| Compound | Space group | Functional | Remark | Result | measured |
|---|---|---|---|---|---|
| As3CuSn2 | I-4m2 | r²SCAN+rVV10 | - | E_form -0.03 eV/atom | - |
| ReSi4W7(001) | P4/mmm | DFT (r2SCAN) | - | non-dissociative H2O adsorption energy with the r2SCAN functional -0.65 eV | - |
| O7ThV2 | P2_1/m | r²SCAN+U | - | theoretical band gap 3.24 eV | - |
| Cu8GdMg3PSe12Si4Te3 | Pm | HSEsol | - | magnetization M 0.00 μ_B/atom | - |
| Li3Nb2Pd4V5 | Pmma | DFT (r2SCAN) | - | theoretical band gap 0.00 eV | - |
| Ga8Si48Te7 | R3m | r²SCAN+D4 | - | volumetric mass density 3.29 g/cm3; decomposition energy ΔE_d (compound minus competing phases) 46 meV/atom | - |
| Al2Hf3N6 | R-3m | r²SCAN+rVV10 | - | rigidity modulus 92 GPa; elastic modulus (E) 243 GPa | - |
| InO2Tl | R-3m | DFT (r2SCAN) | - | magnetization M 0.00 μ_B/atom | - |
| Al2CaTe4 | R-3m | optB88-vdW | - | magnetization M 0.00 μ_B/atom | - |
| Te3Y2 | C2/m | r²SCAN+D4 | - | E_form -1.65 eV/atom | - |
| MoNiO4 | P-1 | r²SCAN+U+rVV10 | the magnetic order is undecided | maximum magnetic moment on an individual atom 1.69 Bohr magnetons; magnetization 0.32 T; FM stabilisation energy against the most favourable competing order -1 meV per magnetic atom | MoNiO4 (C2/m): ordered moment = 1.62 μB (for Ni, 1.5 K, neutron powder diffraction) |
| BaSn3(10-10) | P6_3/mmc | r²SCAN+rVV10 | - | surface energy 0.54 J/m² | - |